Simulation summary

According to DFT-r2SCAN, CsEuTe2 (P6_3/mmc) has a volume of 43 Å³ per atom.
At the DFT-PBEsol level, GeNb2C2Sn (I-4m2) shows a density of states within about 0.2 eV of the Fermi level of 0.861 states/eV per atom.
Measurements on Sr2Cu2ZnO2Se2 (I4/mmm) find a band gap of 2.16 eV (powder, diffuse reflectance). According to N12-SX, Sr2Cu2ZnO2Se2 (I4/mmm) has a computed band gap of 2.0 eV.
According to DFT-r2SCAN, monoclinic benzene (C6H6) (P21/c) has a mean electron mass of 1.53 electron masses.
According to DFT-PBEsol, Sr2WO4 (I4/mmm) (+3% biaxial strain in the (100) plane) has a density of states within about 0.2 eV of the Fermi level of 0.315 states/eV per atom, an energy relative to the unstrained cell of 15.73 meV/atom and a mean in-plane stress, positive in tension of 5.924 GPa.
At the DFT-HSE06 level, Cd3Mg3Se2Te4 (Cm) shows a computed smallest direct gap of 2.167 eV.
At the DFT-PBEsol level, RuCo2GeSi2 (Amm2) shows a spin polarisation near the Fermi level of -29.51 % and a largest spin moment on one atom of 0.675 μB.
According to PET-OMat-S (machine-learned potential), Sc8AsP3Sb4 (I4/mmm) has a volume of 23 Å³ per atom.
According to DFT-PBEsol, Ta2NbW5 (Cmmm) has a bulk modulus of 277 GPa.
According to DFT (LDA), PtNi4 (I4/mmm) has a density of states within about 0.2 eV of the Fermi level of 1.687 states/eV per atom, a spin polarisation near the Fermi level of -65.14 %, a largest spin moment on one atom of 0.650 μB, a magnetocrystalline anisotropy (positive for an easy axis) of 0.351 meV/atom, a magnetocrystalline anisotropy per volume (positive for an easy axis) of 5.058 MJ/m³ and an orbital moment of the most magnetic element of 0.044 μB.
According to DFT-HSE06, Ti2NbSe3Te3 (P3m1) (remark: doubtful: it includes the strain energy of another functional's geometry) has an energy of formation of -0.9 eV per atom.
At the DFT-r2SCAN level, Ti3C2N (Immm) (at 9 GPa) shows a longest distance from C to its first shell of neighbours of 2.132 Å and a change in volume of -3.043 %.
At the PBE0-1/3 level, Mg2PtO4 (Cmmm) shows a computed band gap of 5.4 eV.
At the rVV10 level, C20F18N4 (P-1) shows a shear modulus (Hill average) of 3.64 GPa, a Young's modulus (Hill average) of 9.97 GPa and a Poisson's ratio (Hill average) of 0.368.
According to DFT-HSE06, Ba4GeTeIBr (Imma) (Imma order with 100% unlike pairs) has a computed band gap of 0.4 eV.
According to DFT-r2SCAN, zinc metagermanate ilmenite (+4.5% shear strain between [1-100] and [0001]) has an energy relative to the unstrained cell of 2.072 meV/atom and a shear stress of 1.552 GPa.
In experiments on unstrained Cr2Te3 (P-31c), the net moment is 0.8 μB/atom (from magnetisation measurements). According to AM05, Cr2Te3 (chromium(III) telluride) (R-3) (on the lattice of Ti2Te3) has a net moment of 1.2 μB per atom.
At the DFT-HSE06 level, KBiSTe (R3m) (R3m order with 50% unlike pairs) shows an energy of formation of -0.7 eV per atom.
At the DFT-PBEsol level, C3H5AuClN (P21/m) (remark: doubtful: it includes the strain energy of another functional's geometry) shows an energy of formation of -0.1 eV per atom.
At the DFT-r2SCAN level, Mn5Ga6 (Immm) shows a computed band gap of 0.0 eV.
According to DFT-r2SCAN, Au2SiSe3 (Cc) has a volume of 25 Å³ per atom.
At the HSE03 level, Mn5Mo2 (I4/mmm) shows a computed band gap of 0.0 eV.
According to r2SCAN+D3(BJ), YbOCl (ytterbium oxychloride) (R-3m) (-3% uniaxial strain along [11-20], other dimensions held) (remark: 4f levels left out) has a hole mass (harmonic mean over directions) of 1.722 m_e, an energy relative to the unstrained cell of 8.514 meV/atom and a uniaxial stress, positive in tension of -4.964 GPa.
At the DFT-r2SCAN level, Ni5Pd (P4/mmm) shows a net moment of 0.7 μB per atom.
According to DFT-r2SCAN, Y3GaSe2 (Immm) (at 3 GPa) has a density of states within about 0.2 eV of the Fermi level of 0.196 states/eV per atom.
At the SevenNet-l3i5 (machine-learned potential) level, Sr2CuO2I (R-3m) shows an elastic constant C44 of 16.07 GPa, a Poisson's ratio (Hill average) of 0.321, a longitudinal speed of sound in a polycrystal of 4.002 km/s, a transverse speed of sound in a polycrystal of 2.055 km/s and an elastic Debye temperature of 235.6 K.
At the DFT-HSE06 level, InB2P3 (P6_3/m) shows a density of states within about 0.4 eV of the Fermi level of 0.129 states/eV per atom.
At the rev-vdW-DF2 level, Se3Te2 (Cc) shows a density of 4.691 g/cm³, a mean distance to the nearest neighbour of 2.527 Å, a lattice constant a of 8.762 Å, a lattice constant b of 13.74 Å, a lattice constant c of 6.484 Å and a β of the conventional cell of 116.8 °.
According to r2SCAN+D3(BJ), SrPb2As2 (P-3m1) (on the lattice of SrCa2As2) has a density of states within about 0.2 eV of the Fermi level of 0.220 states/eV per atom.
At the G0W0+BSE level, C10H16N2O2 (P-1) (at 1.5 GPa) shows a binding energy of the lowest direct exciton of 1.215 eV, an energy of the lowest bright exciton of 3.879 eV and a refractive index at 589 nm with excitons of 1.798.
According to DD-r2SCANH, AuS2Cl (C222_1) (-1% uniaxial strain along [100]) has a computed smallest direct gap of 2.010 eV and a median energy of the optical transitions of 3.584 eV.
At the DFT (LDA) level, Hf4NbCrN6 (Amm2) (remark: doubtful: the run may have ended in a false, metastable or unconverged electronic or spin state) shows a density of states within about 0.4 eV of the Fermi level of 0.543 states/eV per atom and a largest spin moment on one atom of 0.000 μB.